DFT results

- WMo2 (Fmmm), (100) surface, 6.3 Å film: PBE WF 3.97 eV
- monoclinic AgAl₃ (No. 12), (001) surface plane, 5.0 Å thick: PBE WF 4.24 eV
- rhombohedral Ta₂Nb₂C₃ (No. 160), (11-20) surface plane, 4.7 Å thick: PBEsol WF 3.92 eV
- CoNiGe2Si2 (R-3m), (11-20) surface, 5.8 Å film: PBEsol WF 4.80 eV
- B2 RuTi (No. 221), (110) surface plane, 8.7 Å thick: PBE WF 4.57 eV
- CrMnTe2 (P-3m1), (10-10) surface, 14.2 Å film: PBE WF 4.43 eV
- hexagonal Hf₂S (No. 194), (10-10) surface plane, 8.8 Å thick: PBEsol WF 3.97 eV
- ordered Hf₀.₅Zr₀.₅O₂, (001)-oriented slab, film thickness ca. 7 Å, Miller indices {100} in the underlying tetragonal lattice, Se substitution at the outermost O positions: PBE (remark: doubtful) WF 3.91 eV
- body-centered cubic V, (110) surface plane, 10.6 Å thick: PBE WF 4.76 eV [observed: V (Im-3m): work function = 4.3 eV]
- D03 Fe₃Si, (110) surface plane, 7.8 Å thick: BLYP WF 4.19 eV
- NaCl-type InTe, (110) surface plane, 17.4 Å thick: PBEsol WF 4.34 eV
- orthorhombic ordered Zr₀.₅Ti₀.₅Si₂ (No. 59), (010) surface plane, 7.2 Å thick: PBE+rVV10L WF 4.46 eV